DFT results

## Cs3I6Y (P21/c)
PBEsol ΔSCF, scaled to measurement results
estimated energy of the first Ce³⁺ 4f–5d absorption band: 3.45 eV